In experiments on unstrained GeS (amorphous), the density is 3.31 g/cm³. According to DFT-LDA, GeS (space group R3m) (-0.75% biaxial strain in the (0001) plane) has a lattice constant a of 3.709 angstrom, a lattice constant c of 9.439 angstrom, a density ρ of 4.639 g/cm³, a mean nearest-neighbour distance of 2.534 angstrom, a minimum first-shell distance around S of 2.534 angstrom and a longest center-to-vertex distance in the S coordination polyhedron of 2.792 angstrom.
Experimentally, MoSi2 (I4/mmm) has a = 3.2, c = 7.85 Å (tetragonal) and a density of 6.2 g/cm³ (ceramic, true density). According to GGA-PBE, alpha-MoSi2 (space group I4/mmm) has a lattice constant a of 3.215 angstrom, a lattice constant c of 7.871 angstrom, a density ρ of 6.209 g/cm³, a mean nearest-neighbour distance of 2.604 angstrom, a minimum first-shell distance around Si of 2.596 angstrom and a longest center-to-vertex distance in the Si coordination polyhedron of 2.639 angstrom.
Measurements on unstrained CsVBr3 (CsNiCl3 type, P63/mmc) find a = 7.56, c = 6.32 Å. At the GGA-PBEsol level, CsVBr3 (space group P63/mmc) (+1.5% biaxial strain in the (0001) plane) shows a lattice constant a of 7.572 angstrom, a lattice constant c of 6.369 angstrom, a density ρ of 4.448 g/cm³, a mean nearest-neighbour distance of 2.844 angstrom, a minimum first-shell distance around V of 2.608 angstrom and a longest center-to-vertex distance in the V coordination polyhedron of 2.608 angstrom.
When Ca3NAs (Pnma) is measured, a = 6.72, b = 9.534, c = 6.725 Å (powder diffraction, on the paper's own axes). At the GGA-PBEsol level, orthorhombic antiperovskite Ca3NAs (+1% biaxial strain in the (010) plane) shows a lattice constant a of 6.712 angstrom, a unit cell dimension b of 9.398 angstrom, a lattice constant c of 6.712 angstrom, a density ρ of 3.281 g/cm³, a mean nearest-neighbour distance of 2.517 angstrom and a minimum first-shell distance around Ca of 2.366 angstrom.